DFT results

ordered Cd0.5Hg0.5S0.25Se0.75 (R3m, No. 160), Te atom occupying a Se lattice site (next to 3 Cd and 1 Hg), 1 in 12 by r²SCAN -> lattice constant a 4.333 Å, lattice constant c 42.45 Å, mean distance from the doped site to its 4 nearest neighbours 2.785 Å, change in volume per atom 1.284 %
ordered WSe0.75Te1.25 (P3m1, No. 156) by r2SCAN+rVV10 -> lattice constant a 3.446 Å, lattice constant c 27.60 Å
magnesium orthosilicate (Mg2SiO4) (P-3m1, No. 164), Pt atom occupying a Si lattice site, 1 in 6 by HSE06 -> lattice constant a 5.986 Å, lattice constant c 4.860 Å, change in volume per atom 3.223 %
NbSn2 (I4/mcm, No. 140) by r²SCAN -> lattice constant a 6.949 Å, lattice constant c 5.583 Å, density 8.138 g/cm³, mean distance to the nearest neighbour 2.903 Å, mean distance from Nb to its 10 nearest neighbours 2.925 Å; vs measured: NbSn2 (Fddd): density = 8.08 g/cm³
FeAl6 (Cmcm, No. 63) by r²SCAN -> lattice constant a 7.372 Å, lattice constant b 6.404 Å, lattice constant c 8.667 Å, density 3.534 g/cm³, mean distance to the nearest neighbour 2.470 Å, mean distance from Al to its 11 nearest neighbours 2.740 Å; vs measured: a = 7.437 Å (diffraction, on the paper's own axes), density = 3.407 g/cm³ (X-ray)
AuPd4Sn (Pm, No. 6) by PBEsol -> lattice constant a 2.998 Å, lattice constant b 4.547 Å, lattice constant c 7.121 Å, density 12.97 g/cm³, mean distance to the nearest neighbour 2.731 Å, mean distance from Pd to its 12 nearest neighbours 2.826 Å
ordered Cd0.5Zn0.5SnTe2 (P-1, No. 2) by PBEsol -> lattice constant a 4.277 Å, lattice constant b 7.394 Å, lattice constant c 7.435 Å, density 6.937 g/cm³, mean distance to the nearest neighbour 2.951 Å, mean distance from Cd to its 6 nearest neighbours 3.007 Å
TiCo3 (I4/mmm) by PBEsol -> lattice constant a 3.548 Å, lattice constant c 7.188 Å, density 8.246 g/cm³, mean distance to the nearest neighbour 2.509 Å, mean distance from Ti to its 12 nearest neighbours 2.520 Å
BaScSi (P4/nmm, No. 129), Al atom occupying a Si lattice site, 1 in 8 by r²SCAN -> lattice constant a 4.871 Å, lattice constant c 7.497 Å, mean distance from the doped site to its 4 nearest neighbours 2.864 Å, change in volume per atom 1.544 %
MnAgAl2 (P4/mmm, No. 123), Cu atom occupying a Mn lattice site, 1 in 8 by r²SCAN -> lattice constant a 2.827 Å, lattice constant c 7.458 Å, mean distance from the doped site to its 12 nearest neighbours 2.687 Å, change in volume per atom -0.350 %
Pt2S3Se (P21/m) by HSE06+D3 -> lattice constant a 8.073 Å, lattice constant b 3.574 Å, lattice constant c 8.157 Å, density 8.085 g/cm³, mean distance to the nearest neighbour 2.389 Å, β of the conventional cell 99.39 °
Mg5Zn3O8 (R-3m), Cu substituting for Mg (site 2 of 3), 20% Cu by HSE06 -> lattice constant a 2.984 Å, lattice constant c 58.92 Å, mean distance from the doped site to its 6 nearest neighbours 2.187 Å, change in volume per atom 0.644 %
ordered Sr0.25Ca0.75HfO3 (Pm, No. 6), P atom occupying an O lattice site (site 4 of 8), 1 in 24 by HSE06 -> lattice constant a 5.659 Å, lattice constant b 8.318 Å, lattice constant c 5.728 Å, mean distance from the doped site to its 4 nearest neighbours 2.610 Å, change in volume per atom 3.969 %
NiAg3Cu2Al8 (Pm, No. 6) by PBEsol (remark: doubtful: the k-mesh, or the interpolation on it, may be too coarse) -> lattice constant a 4.982 Å, lattice constant b 2.841 Å
ordered LiBa0.5Sr0.5Sb (P-3m1, No. 164) by HSE06 -> lattice constant a 4.854 Å, lattice constant c 8.762 Å, density 4.480 g/cm³, mean distance to the nearest neighbour 3.043 Å, shortest distance between two atoms 2.806 Å
HfCrS2Te2 (P2/m, No. 10) by rev-vdW-DF2 -> lattice constant a 6.133 Å, lattice constant b 3.603 Å, lattice constant c 6.326 Å, density 6.546 g/cm³, mean distance to the nearest neighbour 2.536 Å, β of the conventional cell 93.93 °
Pb3CdS2Te2 (Pm, No. 6) by r²SCAN -> lattice constant a 7.518 Å, lattice constant b 4.340 Å, lattice constant c 7.576 Å, β of the conventional cell 108.8 °
Pb3SnSe4 (Cmmm), Bi substituting for Pb (site 2 of 2), 16.7% Bi by r²SCAN (remark: doubtful) -> lattice constant a 8.712 Å
Fe13Ge3 (Pm-3m, No. 221) by r²SCAN -> lattice constant a 5.772 Å; vs measured: a = 5.763 Å
W2RhCo (I4/mmm, No. 139), vanadium atom occupying a W lattice site, 1 in 16 by r²SCAN -> lattice constant a 3.789 Å, lattice constant c 7.640 Å, mean distance from the doped site to its 12 nearest neighbours 2.670 Å, change in volume per atom -0.582 %
V8Rh (I4/mmm, No. 139) by r²SCAN -> lattice constant a 8.913 Å, lattice constant c 2.992 Å
H2NiC2N4 (Pnnm, No. 58), Bi atom occupying a Ni lattice site, 1 in 4 by r²SCAN -> lattice constant a 6.868 Å, lattice constant b 8.670 Å, lattice constant c 3.352 Å, mean distance from the doped site to its 6 nearest neighbours 2.448 Å, change in volume per atom 10.04 %
Mo3Rh5 (Amm2, No. 38) by r²SCAN -> lattice constant a 4.372 Å, lattice constant b 5.457 Å, lattice constant c 9.550 Å
NaTl3Cu4Te2O12 (C2/m), Pb substituting for Tl (site 2 of 2), 1 in 6 by r²SCAN (remark: not the ground state) -> lattice constant a 12.90 Å, lattice constant b 9.425 Å, lattice constant c 5.276 Å, mean distance from the doped site to its 6 nearest neighbours 2.641 Å, change in volume per atom 0.130 %
SrNi4In2 (I4/mcm) by r²SCAN -> lattice constant a 7.884 Å, lattice constant c 7.825 Å
Ge3O4, (010) film, about 12 Å thick by PBEsol -> lattice constant a 2.919 Å, lattice constant b 7.388 Å, mean distance to the nearest neighbour 1.919 Å, height between the outermost atoms 11.11 Å
Sr5Zn6 (C2/m, No. 12) by r²SCAN -> lattice constant a 4.577 Å, lattice constant b 31.60 Å, lattice constant c 4.523 Å
AgIn2Te3I (P1, No. 1) by PBEsol -> lattice constant a 4.443 Å, lattice constant b 7.622 Å, lattice constant c 7.818 Å
MgCdS2 (P-4m2) by r²SCAN -> lattice constant a 4.085 Å, lattice constant c 11.50 Å
PdPtGe (P4/nmm) by r²SCAN -> lattice constant a 3.860 Å, lattice constant c 6.396 Å
MnAl5 (P-62m, No. 189) by r²SCAN -> lattice constant a 4.661 Å, lattice constant c 4.479 Å
FeSi-type RuSi (P213), Ir substituting for Ru, 12.5% Ir by r²SCAN -> lattice constant a 4.714 Å, mean distance from the doped site to its 13 nearest neighbours 2.711 Å, change in volume per atom 0.586 %